Computed values

formula & space group & system & observed & functional & remark & result \\
\hline
InN6Sc2Y3 & No. 25 & - & - & PET-OMAD-S (machine-learned potential) & - & formation energy -1.56 eV/atom \\
MgIn & P4/mmm & (110) surface, 6.9 Å film & - & DFT-PBE & - & surface energy 0.57 J/m2 \\
ordered Ta0.5Nb0.5Sb(010) & No. 44 & 5.6 Å film & - & DFT-PBEsol & - & mean distance to the nearest neighbour 2.792 Å; distance between the film's outermost nuclei 4.796 Å; shortest distance between two atoms 2.678 Å \\
NiSb2Sn & No. 160 & Fe(Ni), 1 in 7 & - & DFT (LDA) & - & lattice constant a 4.134 Å; lattice constant c 21.45 Å; mean distance from the doped site to its 4 nearest neighbours 2.428 Å; change in volume per atom -1.797 % \\
Mg2Sn3Ge3O8 & Pm & - & - & DFT-PBEsol & - & mean distance from Sn to its 4 nearest neighbours 2.229 Å; mean distance from Ge to its 4 nearest neighbours 2.084 Å \\
Hf4N3 & No. 139 & V(N)[0] (site 1 of 2), 35-atom cell, Hf-rich & - & DFT-r2SCAN & - & formation energy -0.27 eV \\
stage-2 C12Li & - & - & a = 4.288, c = 7.065 Å (second-stage graphite intercalation compound) & PBE+D3(BJ) & - & lattice constant a 4.289 Å; lattice constant c 6.995 Å; density 2.251 g/cm³; mean distance to the nearest neighbour 1.499 Å; mean spacing of the layers 6.995 Å \\
Co3Pd(110) & No. 47 & 6.2 Å film & - & DFT-PBEsol & - & mean distance to the nearest neighbour 2.419 Å; distance between the film's outermost nuclei 4.302 Å; shortest distance between two atoms 2.344 Å \\
zirconium(III) nitride (ZrN) & No. 194 & (10-10) face, 11.0 Å film & - & DFT-PBEsol & - & surface energy 2.39 J/m2 \\
Li2NiIn & F-43m & - & - & DFT-PBEsol & - & lattice constant a 6.120 Å \\
W3MoS8 & Pmm2 & - & Mo0.25W0.75S2 (alloy, P63/mmc): optical gap = 1.9 eV (1 layer, reflectance contrast at room temperature) & DFT-PBEsol & - & theoretical widest gap near the Fermi level 0.921 eV; theoretical gap between filled and empty levels 0.921 eV \\
indium(II) sulfide (InS) & No. 160 & two-dimensional (2D) nanosheet, 1 layer & - & PBE+D3(BJ) & - & cleavage energy 0.30 J/m2 \\
fcc elemental tin & - & O(i)[0], 27-atom cell & - & DFT-PBE & doubtful & density of states within about 0.4 eV of the Fermi level 0.585 states/eV per atom \\
zinc-blende aluminum monophosphide & - & V(P)[0], 54-atom cell, Al-rich & - & SevenNet-0 (machine-learned potential) & - & formation energy 2.55 eV \\
C3GeSi4 & No. 215 & - & - & DFT-PBE & - & density 3.571 g/cm³; mean distance to the nearest neighbour 2.004 Å; lattice constant a 4.684 Å; mean distance from Ge to its 4 nearest neighbours 2.216 Å; mean distance from C to its 4 nearest neighbours 1.974 Å \\
SrPd2As2 & I4/mmm & (100) surface, 8.7 Å film & - & DFT-PBEsol & - & surface energy 0.88 J/m2 \\